Computed values

MgCd₃SeTe₃ [P3m1, trigonal]
functional: M06-SX
theoretical band gap: 1.47 eV

TeSO4 [C2/c], at 8 GPa
functional: HSE06+D3
theoretical band gap: 3.79 eV

Ir₂BC₃ [Fmm2, orthorhombic]
functional: HSE12s
theoretical band gap: 0.00 eV

PtV2Ge4 [R-3m]
functional: r2SCAN
theoretical band gap: 0.00 eV

FeNiCu₂ [P4mm, tetragonal]
functional: HSE06
theoretical band gap: 0.00 eV

La₂Cu₂PbSn [P-6m2, hexagonal]
functional: LDA
theoretical band gap: 0.00 eV

MgAu₂SnS₄ [P-42m, tetragonal]
functional: PBEsol
theoretical band gap: 0.00 eV

MoWCoNi₂Si₄ [C2, monoclinic], C2 ordered phase, 0% dissimilar pairs
functional: HSEsol+SOC
theoretical band gap: 0.00 eV

C3H5As3O8 [Cmc21]
functional: mTASK
theoretical band gap: 2.93 eV

Sr₂ScNbO₆ [P4/mbm, tetragonal]
functional: HSE06
theoretical band gap: 2.25 eV

La₃LuCu₄Sn₂ [Amm2, orthorhombic]
functional: SOGGA
theoretical band gap: 0.00 eV

TaV2C2 [Immm], on the lattice of ZrV2C2
functional: LDA
theoretical band gap: 0.00 eV

Ru₂CoPt₄Cu [P4/mmm, tetragonal], (001)-plane biaxial strain: -1.5%, cell clamped out of plane
functional: r2SCAN-L
theoretical band gap: 0.00 eV

1T-HfSe₂, +3.38% shear, axes [11-20] and [1-100]
functional: HSE06+D3
theoretical band gap: 0.97 eV
observed: unstrained HfSe2 (P-3m1): band gap = 1.1 eV

K₂SrCd₂Te₄ [C2/m, monoclinic], ε_biax = -2.4% in the (010) plane
functional: r2SCAN
theoretical band gap: 1.59 eV

PbZrO₃ [Amm2, orthorhombic]
functional: r2SCAN
theoretical band gap: 3.11 eV

Fe₂TeS₆ [P4₂/mnm, tetragonal], at 10 GPa
functional: HSEsol
theoretical band gap: 0.00 eV

Ni₃AuInBi [P-6m2, hexagonal], in the unit cell of Ni₃CuInBi
functional: r2SCAN
theoretical band gap: 0.00 eV

Ru₃RhNiAl₅ [P4mm, tetragonal]
functional: r2SCAN
theoretical band gap: 0.00 eV

TaCo₅ [C2/m, monoclinic]
functional: HSE06
theoretical band gap: 0.00 eV

Al8N2P4SbAs [Amm2], -0.75% uniaxial strain along [001]
functional: M11-L
theoretical band gap: 0.31 eV

Cu4O3 [I41/amd], -0.75% uniaxial strain along [100]
functional: PBEsol+DMFT
theoretical band gap: 1.86 eV
observed: Cu4O3 (I41/amd): optical gap = 1.37 eV (the onset of strong absorption, above a weaker tail, at room temperature, by optical absorption, on a film)

C₂N₄O₄S₃ [C2/c, monoclinic], (001)-plane biaxial strain: -3%, cell clamped out of plane
functional: HSE06+D3
theoretical band gap: 2.69 eV

RaSrCaFeS₆ [F-43m, cubic], opposite spins on successive (111) layers
functional: HSE03
theoretical band gap: 0.00 eV

Co3AgCu3 [I4mm]
functional: r2SCAN
theoretical band gap: 0.00 eV

Mg₂Co₂Si [P4/mbm, tetragonal]
functional: PBEsol
theoretical band gap: 0.00 eV

Fe7Si [I4/mmm]
functional: LDA
theoretical band gap: 0.00 eV

Cd₄SeTe₃ [P3m1, trigonal]
functional: HSE06
theoretical band gap: 1.20 eV

LuScCu₂O₂Se₂ [P4mm, tetragonal], -4.5% axial strain in the [110] direction
functional: RS-DDH
theoretical band gap: 2.05 eV

HfSi4C4Sn [Cm], +3% biaxial strain in the (001) plane, other dimensions held
functional: r2SCAN
theoretical band gap: 0.00 eV

In₂Al₅As₆Sb [R3m, rhombohedral], ε = +1.5% along [1-100], all other strain components zero
functional: HSE06
theoretical band gap: 0.29 eV

Rb2NaTa3S9 [P-3m1]
functional: HSE06
theoretical band gap: 0.00 eV